First-principles data

[r2SCAN+rVV10] AuRbCl3 (#12): volume = 28.1 Å³/atom
[r2SCAN+U] CrNa2F4 (#14): volume = 12.7 Å³/atom [experiment: volume 12.92 Å³/atom (diffraction)]
[r²SCAN] FePt5As (P4/mmm): volume = 15.6 Å³/atom
[r²SCAN] Mg2SiS4 (#62): volume = 23.7 Å³/atom
[GGA-PBE] NaAgAl2S4 (Pc): volume = 22.7 Å³/atom
[r2SCAN+rVV10] thallium monotelluride (TlTe) (#140): volume = 32.9 Å³/atom [experiment: TlTe (P42/nmc): volume 31.97 Å³/atom (diffraction)]
[r²SCAN] CrCoLa2O6 (#225): volume = 11.2 Å³/atom
[r²SCAN] LiZnAl4Sb5 (I-4): volume = 27.1 Å³/atom
[r²SCAN] CdHgO2 (#12): volume = 16.1 Å³/atom [experiment: volume 15.04 Å³/atom (diffraction)]
[r²SCAN] WCu2O6 (#136): volume = 10.2 Å³/atom
[GGA-PBE] LaIr3Si2 (Imma): volume = 16.9 Å³/atom
[r²SCAN] K2NiF4-type ZrSr2O4: volume = 15.5 Å³/atom
[r2SCAN+U+rVV10] Cr4Si3F24 (#148): volume = 10.9 Å³/atom
[HSE06] HfBi2O4F2 (#139): volume = 13.2 Å³/atom
[r2SCAN+U] Mn2Cs7F11 (#139): volume = 22.1 Å³/atom
[HSE06] calcium indium sulfide (CaIn2S4) (#166): volume = 26.9 Å³/atom [experiment: CaIn2S4 (Fd-3m): volume 22.33 Å³/atom (diffraction)]
[r²SCAN] cesium orthophosphate (Cs3PO4) (#121): volume = 22.9 Å³/atom
[r²SCAN] MnCs4PF3 (#129): volume = 27.4 Å³/atom
[r²SCAN] Al2Fe3Ag5S10 (#5): volume = 21.0 Å³/atom
[r²SCAN] Ni3PdTe4 (P-3m1): volume = 19.1 Å³/atom
[r2SCAN+U+rVV10] MnSiO3 (R-3): volume = 9.4 Å³/atom [experiment: MnSiO3 (P-1): volume 11.60 Å³/atom (diffraction)]
[HSEsol] AgRbBrCl2 (#87): volume = 27.4 Å³/atom
[r²SCAN] Li2SiN2 (#33): volume = 9.0 Å³/atom
[r²SCAN] GaBe2C (#164): volume = 10.1 Å³/atom
[r²SCAN] LiSc2TaC2 (P63/mmc): volume = 16.0 Å³/atom
[r²SCAN] sodium metaantimonate (NaSbO3) (#204): volume = 11.4 Å³/atom [experiment: NaSbO3 (R-3): volume 12.92 Å³/atom (diffraction)]
[r2SCAN+U] MnCsF2 (#63): volume = 21.9 Å³/atom
[r²SCAN] Ir2KP2 (#139): volume = 20.2 Å³/atom
[r²SCAN] AuEuGe (#187): volume = 23.0 Å³/atom [experiment: AuEuGe (Imm2): volume 22.27 Å³/atom (diffraction)]
[r²SCAN] NdRbTe2 (#166): volume = 39.9 Å³/atom [experiment: volume 38.70 Å³/atom (diffraction)]
[r²SCAN] InCdAcO4 (#62): volume = 17.2 Å³/atom
[HSE06] strontium gallium tantalate (Sr2GaTaO6) (#148): volume = 12.2 Å³/atom [experiment: Sr2GaTaO6 (I4/m): volume 12.27 Å³/atom (298 K, diffraction)]